At the r²SCAN level, SnPbSr2O6 in #225 shows a volume of 14 A^3/atom.
According to GGA-PBE, Hf4ZnPbC2 in P-6m2 has a volume of 17 A^3/atom.
At the MACE-MPA-0 (machine-learned potential) level, hexagonal NiMg2 (-1% equibiaxial strain in (11-20)) shows a volume of 17 A^3/atom. Experimentally, unstrained NiMg2 (P6222) has a volume of 17.25 Å³/atom (diffraction).
According to PBE+D3(BJ), W2Mo2Se3Te5 in Pm has a volume of 23 A^3/atom.
According to MACE-MPA-0 (machine-learned potential), ZrHfSe4 in P-4m2 has a volume of 24 A^3/atom.
At the PET-OMAD-S (machine-learned potential) level, Zr2CS MAX phase in #194 (+2.4% equibiaxial strain in (11-20)) shows a volume of 16 A^3/atom. Experiment gives unstrained Zr2CS (P63/mmc) a volume of 15.12 Å³/atom (diffraction).
At the vdW-DF-cx level, Pd in Fm-3m shows a volume of 15 A^3/atom. Measurements on it find a volume of 14.75 Å³/atom (diffraction).
According to DFT-LDA, InAlSeTe2 in R3m has a volume of 26 A^3/atom.
According to AM05, Heusler Rh2CuSn in Fm-3m has a volume of 14 A^3/atom. Measurements on it find a volume of 14.51 Å³/atom (diffraction).
At the DFT-LDA level, Co2VTiSi2 in #11 (-1% equibiaxial strain in (001)) shows a volume of 12 A^3/atom.
According to MACE-MPA-0+D3(BJ) (machine-learned potential), ordered In0.5Al0.5N in #8 (-1.5% [100] uniaxial strain) has a volume of 13 A^3/atom.
At the MACE-MPA-0 (machine-learned potential) level, Fe2LaSrO6 in #123 shows a volume of 12 A^3/atom.
According to GGA-PBE, ordered In0.5Al0.5As0.5Sb0.5 in #160 (-1.5% [0001] uniaxial strain) has a volume of 30 A^3/atom.
According to GGA-PBE, SnTiCo in #194 (+1% equibiaxial strain in (10-10)) has a volume of 16 A^3/atom. Experiment gives unstrained SnTiCo (F-43m) a volume of 18.08 Å³/atom (diffraction).
At the GGA-PBE level, HfCdZnGeO6 in #146 (+1.5% equibiaxial strain in (0001)) shows a volume of 12 A^3/atom.
According to GGA-PBEsol, ordered ScIn0.5Ga0.5O3 in #164 (+1% equibiaxial strain in (0001)) has a volume of 12 A^3/atom.
According to GGA-PBE, Ge9C in #44 has a volume of 21 A^3/atom.
According to RPBE, C15 V2Hf has a volume of 17 A^3/atom. Experimentally, it has a volume of 16.80 Å³/atom (diffraction).
At the GFN1-xTB (tight binding) level, Ga3P2As in #44 (-2.4% [001] uniaxial strain) shows a volume of 23 A^3/atom.
At the GGA-PBE level, AgCuAl2 in R3m (+1% biaxial strain in the (11-20) plane) shows a volume of 16 A^3/atom.
According to MACE-MPA-0 (machine-learned potential), β-Si3N4 (P = 5 GPa) has a volume of 10 A^3/atom. Experiment gives Si3N4 (P63/m) at ambient pressure a volume of 10.42 Å³/atom (diffraction).
According to GGA-PBEsol, CdSiSb2 in #123 has a volume of 23 A^3/atom.
According to r²SCAN, ZrSrBaGeO6 in #216 has a volume of 13 A^3/atom.
According to SevenNet-0 (machine-learned potential), ZnAlInO4 in #160 (+2% equibiaxial strain in (0001)) has a volume of 12 A^3/atom.